Simulation summary

crystal  space group  system  theory  remark  result  measured
Ca3Cu8  Im-3m  -  MACE-MPA-0 (machine-learned potential)  -  longitudinal sound velocity v$_{l}$ (polycrystalline) 4.333 km/s; v$_{t}$ (polycrystal) 2.373 km/s; Debye temperature from elastic constants 304.5 K  -
In2BSb3  I-4m2  -  DFT (LDA)  -  lowest zone-centre optic mode frequency (negative when imaginary) 33.98 cm-1  -
tetragonal CoMnVTi  P4mm  -  DFT-PBEsol  -  electronic density of states near the Fermi level (within about 0.2 eV) 0.911 states/eV per atom; average v$_{F}$ 2.303 10⁵ m/s; spin polarization near the Fermi level 36.83 %; maximum local spin moment 0.640 μB  -
monoclinic Sn$_{2}$CSi$_{5}$  Cm  -  DFT-PBE  without LO-TO splitting  highest Γ-point phonon frequency 546 cm-1  -
vacancy-ordered double perovskite MoRb2Cl6  -  -  DFT (LDA)  -  total density of states (TDOS) at E$_{F}$ 0.587 states/eV per atom; spin polarization near the Fermi level 100 %; maximum local spin moment 1.573 μB  -
trigonal AlGaInN$_{3}$  P3m1  -  optB88-vdW  -  heat of formation -0.8 eV per atom  -
Mo3S4Se2  -  sheet  DFT-PBEsol  doubtful  EA 3.7 eV  -
MgCdTe2  P3m1  at 4 GPa  SevenNet-l3i5 (machine-learned potential)  -  atomic volume 32 Å³ per atom  -
rhombohedral FeNi$_{3}$  R-3m  biaxial ε$_{∥}$ = -1%, (0001) plane  EAM (force field)  -  atomic volume 11 Å³ per atom  unstrained FeNi3 (Pm-3m): volume = 11.14 Å³/atom (diffraction)
Ga$_{5}$InTe$_{6}$  -  atomically thin sheet, in-plane strain: -1.2%, biaxial  DFT (LDA)  -  EA 3.5 eV  -
trigonal In$_{2}$NP  P3m1  biaxial ε$_{∥}$ = -0.8%, (10-10) plane  DFT (LDA)  -  electronic density of states near the Fermi level (within about 0.2 eV) 0.119 states/eV per atom; E$_{strained}$ − E$_{unstrained}$ 1.160 meV/atom; mean in-plane stress (negative in compression) -1.208 GPa  -
hexagonal LiNa$_{3}$S$_{4}$  P-6m2  -1% strain applied along the [0001] axis  HSE06@PBE  -  calculated minimum direct energy gap 2.268 eV  -